DFT results

TPSS gives hexagonal ordered Na0.5Li0.5O [P-6m2, hexagonal] a direction-averaged hole mass mh (harmonic mean) of 2.379 m₀.

MVS predicts that trigonal BaSrCa2O2S2 [P3m1, trigonal] (on the lattice of BaSrCd2O2S2) has a calculated Eg (direct) of 4.388 eV.

DFT-r2SCAN gives monoclinic BaSr5Ni2O8 [C2, monoclinic] a V/N of 16.0 Å^3/atom.

r2SCAN+D3(BJ)-ATM predicts that cubic CsRbZnTe [F-43m, cubic] has a V/N of 41.6 Å^3/atom.

DFT-PBEsol predicts that rhombohedral In2Al3As3P2 [R3m, rhombohedral] (+1% biaxial strain in the (0001) plane) has an E_strain of 2.187 meV/atom and an average of the two in-plane principal stresses (tension taken as positive) of 1.452 GPa.

DFT-HSE06 gives tetragonal Y4FeRuNi2 [I4/mmm, tetragonal] a calculated electronic band gap of 0.00 eV.

DFT-HSE06 predicts that tetragonal AlMo7 [P4/mmm, tetragonal] has a calculated electronic band gap of 0.00 eV.

DD-PBE0 gives KNaNb2O6 [Pm] a calculated Eg (direct) of 4.123 eV.

WC predicts that tetragonal Ba2SrMg [P4/mmm, tetragonal] has a V/N of 47.9 Å^3/atom.

PET-MAD-S 1.6 (machine-learned potential) predicts that rhombohedral Ga3AlBP5 [R3m, rhombohedral] has an enthalpy of formation of -0.40 eV atom⁻¹.

HSEsol+SOC predicts that hexagonal Ta2Ga [P6_3/mmc, hexagonal] has an electronic density of states near the Fermi level (within about 0.2 eV) of 0.526 states/eV per atom.

DFT-HSE06 predicts that trigonal Mg3Hg3S4Se2 [P3m1, trigonal] has an enthalpy of formation of -0.90 eV atom⁻¹.

DFT-HSE06 predicts that NaCdP [P63/mmc] has a calculated Eg (direct) of 0.976 eV.

DFT-PBEsol predicts that cubic HfW [Fd-3m, cubic] has a calculated electronic band gap of 0.00 eV.

DFT-r2SCAN predicts that tetragonal K3VO4 [I-42m, tetragonal] has a cell length a of 5.596 angstrom, a c-axis lattice parameter of 10.27 angstrom, a ρ of 2.398 g cm⁻³ and a ⟨dNN⟩ of 2.066 angstrom. In the lab, K3VO4 (I-42m) shows a = 5.93, c = 8.11 Å (diffraction).

DFT-PBEsol predicts that Mg3Nd [Fm-3m] has a V/N of 25.1 Å^3/atom. Experimentally, it has a volume of 25.23 Å³/atom (diffraction).